Computed values

Nd$_{2}$OSeF$_{2}$ (space group P6$_{3}$/m) by r2SCAN → ion-clamped dielectric constant 4.44, ionic contribution to the dielectric constant 8.78, refractive index (RI) 2.11, n$_{max}$ − n$_{min}$ 0.174, electronic zero-frequency reflectivity R(0) 0.127, electronic polarizability volume 13.7 Å³ per formula unit
LaScO2S (space group P4mm) by r2SCAN (remark: signs depend on the cell's orientation) → electronic contribution to the electro-optic coefficient r33 -3.57 pm/V, electronic contribution to the electro-optic coefficient r51 1.44 pm/V, electronic contribution to the electro-optic coefficient r13 1.40 pm/V
BaCr$_{2}$(P$_{2}$O$_{7}$)$_{2}$ (space group P-1) by r2SCAN+U → specific heat at constant volume at 298 K 0.562 J/g·K
La$_{2}$NSeF (space group C2/m), holes by HSE06 with spin–orbit coupling → peak thermoelectric power factor per relaxation time at 300 K 19 ×10¹⁰ W/(m K² s), peak thermoelectric power factor per relaxation time at 600 K 31 ×10¹⁰ W/(m K² s), peak thermoelectric power factor per relaxation time at 900 K 36 ×10¹⁰ W/(m K² s)
YF3 (space group P-3c1), holes by r2SCAN with spin–orbit coupling → peak thermoelectric power factor per relaxation time at 300 K 6.8 ×10¹⁰ W/(m K² s), peak thermoelectric power factor per relaxation time at 600 K 13 ×10¹⁰ W/(m K² s), peak thermoelectric power factor per relaxation time at 900 K 15 ×10¹⁰ W/(m K² s)
GaAlTe3 (space group Cc), electrons by HSE06 with spin–orbit coupling → peak thermoelectric power factor per relaxation time at 300 K 4.5 ×10¹⁰ W/(m K² s), peak thermoelectric power factor per relaxation time at 600 K 17 ×10¹⁰ W/(m K² s), peak thermoelectric power factor per relaxation time at 900 K 34 ×10¹⁰ W/(m K² s)
Y$_{3}$AuO$_{6}$ (space group P-1), at 300 K by r2SCAN → lattice thermal conductivity 9.3 W m⁻¹ K⁻¹, phonon thermal conductivity of the isotopically pure crystal 9.3 W m⁻¹ K⁻¹, κ$_{L}$ at 100 nm grain size 5.0 W m⁻¹ K⁻¹, lattice contribution to the thermal diffusivity 3.8 mm²/s, C$_{V}$/V 2.44 MJ/(m³ K), heat-capacity-weighted anharmonic linewidth (% of frequency) 2.2
AgZn$_{2}$AlTe$_{4}$ (space group I-42m) by r2SCAN → hole effective mass in the Fröhlich model 0.43 mₑ, electron effective mass in the Fröhlich model 0.13 mₑ
wurtz-stannite Cu$_{2}$FeSiS$_{4}$ by r2SCAN → mean linear thermal expansivity at 100 K 3.5 ppm/K, mean linear thermal expansivity at 200 K 7.2 ppm/K, mean linear thermal expansivity at 300 K 8.6 ppm/K, mean linear thermal expansivity at 400 K 9.2 ppm/K, mean linear thermal expansivity at 500 K 9.6 ppm/K, mean linear thermal expansivity at 700 K 9.8 ppm/K
Ba$_{3}$AgPdO$_{6}$ (space group R-3c) by r2SCAN → nearest-neighbour Pd–O distance 2.02 angstrom, nearest-neighbour Ag–O distance 2.40 angstrom, nearest-neighbour Ba–O distance 2.69 angstrom
Mg5Se4S (space group Immm), at 300 K by r2SCAN → third-order anharmonic force in classically sampled thermal configurations as a percent of the harmonic force 21, percentage of the inverse lifetime of heat-carrying phonons due to four-phonon collisions 11, 100 × κ$_{C}$/(κ$_{P}$ + κ$_{C}$) 6
Na$_{3}$MoO$_{3}$N (space group Pmn2$_{1}$), conduction electrons by HSE06 with spin–orbit coupling → peak thermoelectric power factor per relaxation time at 300 K 8.7 ×10¹⁰ W/(m K² s), peak thermoelectric power factor per relaxation time at 600 K 18 ×10¹⁰ W/(m K² s), peak thermoelectric power factor per relaxation time at 900 K 21 ×10¹⁰ W/(m K² s)
LaRh$_{3}$Si$_{2}$ (space group Imma) by r2SCAN → intrinsic resistivity at 300 K 19.0 micro-ohm cm
HfZr$_{2}$Ni$_{4}$Bi$_{2}$Sb$_{2}$ (space group I-42m), at 300 K by r2SCAN → third-order anharmonic force in classically sampled thermal configurations as a percent of the harmonic force 13, percentage of the inverse lifetime of heat-carrying phonons due to four-phonon collisions 2, 100 × κ$_{C}$/(κ$_{P}$ + κ$_{C}$) 2
Sr$_{6}$Sb$_{2}$AsP (space group P2$_{1}$/c) by HSE06 → ion-clamped dielectric constant 7.05, refractive index (RI) 2.66, n$_{max}$ − n$_{min}$ 0.054, electronic zero-frequency reflectivity R(0) 0.205, electronic polarizability volume 58.7 Å³ per formula unit
BeSnAsP (space group Cc) by r2SCAN → elastic tensor component C$_{11}$ 150 GPa, elastic tensor component C$_{12}$ 22.3 GPa, elastic tensor component C$_{13}$ 48.1 GPa, elastic tensor component C$_{22}$ 151 GPa, elastic tensor component C$_{23}$ 48.0 GPa, elastic tensor component C$_{33}$ 122 GPa
GaTeCl (space group Pnnm) by r2SCAN+rVV10 → mean atomic volume 28.7 Å^3/atom; vs experimental value: volume = 28.80 Å³/atom (diffraction)
Tb4FeGa6Ge6 (space group Im-3m) by r2SCAN (remark: without LO-TO splitting) → ω$_{max}$(Γ) 200 cm⁻¹
Zr2GaGe3 (space group Amm2) by r2SCAN → maximum phonon energy 32 meV
PrNiIn (space group P-62m) by r2SCAN → vib. free energy (50 K) 19 meV atom⁻¹, vib. free energy (100 K) 13 meV atom⁻¹, vib. free energy (200 K) -15 meV atom⁻¹, vib. free energy (298 K) -54 meV atom⁻¹, vib. free energy (600 K) -218 meV atom⁻¹, vib. free energy (1000 K) -497 meV atom⁻¹
Sr$_{2}$MnTiO$_{6}$ (space group P4/mmm) by r2SCAN+U → square root of the c-axis mean-square displacement (MSD) of O at 298 K 0.084 angstrom, rms vibrational amplitude of oxygen in a direction perpendicular to c at 298 K 0.084 angstrom
BiRuO$_{4}$ (space group C2/c), at 600 K by r2SCAN → frequency at 50% cumulative lattice thermal conductivity 58 cm⁻¹, frequency at 90% cumulative lattice thermal conductivity 288 cm⁻¹
SrAs (space group P-62m) by r2SCAN → ordinary index of refraction n$_{o}$ (E ⊥ c) 2.454, refractive index for polarisation parallel to the c-axis 3.168
Zn$_{2}$AlAsO$_{6}$ (space group C2/c) by r2SCAN → average vibrational frequency of the zinc atoms 194 cm⁻¹, average vibrational frequency of the aluminum atoms 419 cm⁻¹, average vibrational frequency of the arsenic atoms 315 cm⁻¹, average vibrational frequency of the oxygen atoms 505 cm⁻¹
CaAgP (space group P-62m) by r2SCAN with spin–orbit coupling (remark: The undoped crystal's own electrons and holes change the coefficient by 10 μV/K or more up to 10¹⁸ per cm³ at 300 K, up to 10¹⁹ at 600 K and up to 10¹⁹ at 900 K, and the second set's often at heavier doping and lower temperature too. Those values hang on the gap, and on giving electrons and holes the same relaxation time. r2SCAN usually makes a gap too narrow. HSE06 gives these bands a gap of 0.18 eV) → undoped conductivity σ divided by scattering time τ at 300 K 0.97 ×10¹⁸ per Ω m s, undoped conductivity σ divided by scattering time τ at 600 K 2.0 ×10¹⁸ per Ω m s, undoped conductivity σ divided by scattering time τ at 900 K 3.0 ×10¹⁸ per Ω m s
double perovskite Y$_{2}$CoMnO$_{6}$ by r2SCAN+U and HSE06 → ion-clamped dielectric constant 5.41, ionic contribution to the dielectric constant 12.1, refractive index (RI) 2.33, n$_{max}$ − n$_{min}$ 0.061, electronic zero-frequency reflectivity R(0) 0.159, electronic polarizability volume 15.6 Å³ per formula unit
SrLaMo$_{2}$O$_{8}$ (space group I-4) by r2SCAN+U and HSE06 → elastic tensor component C$_{16}$ 21.3 GPa
SrAuIn2Ge (space group I4mm) by PBEsol with spin–orbit coupling → ρ$_{a}$(300 K) 15 micro-ohm cm, resistivity parallel to c at 300 K 47 micro-ohm cm
BiAsTeSe$_{2}$ (space group R3m), holes by HSE06 with spin–orbit coupling → Seebeck coefficient (1e+18 cm⁻³ doping, 300 K) 333 uV/K, Seebeck coefficient (1e+19 cm⁻³ doping, 300 K) 203 uV/K, Seebeck coefficient (1e+20 cm⁻³ doping, 300 K) 140 uV/K, Seebeck coefficient (1e+21 cm⁻³ doping, 300 K) 40 uV/K
Sr$_{3}$ScCrO$_{6}$ (space group R-3c), at 600 K by r2SCAN+U → median v$_{g}$ (heat carriers, lowest-κ direction) 2.5 km s⁻¹, median phonon lifetime (heat-carrying modes, minimum-κ direction) 3.7 ps
TiIr (space group P4/mmm) by r2SCAN (remark: has imaginary modes) → largest imaginary phonon frequency -90 cm⁻¹, max. phonon frequency 352 cm⁻¹
LaBiO$_{3}$ (space group R-3) by r2SCAN → frequency of the most intense IR-active phonon 200 cm⁻¹, highest infrared intensity among the vibrational modes 1941 km/mol, total IR intensity 5225 km/mol, wavenumber of the highest-lying longitudinal polar phonon 604 cm⁻¹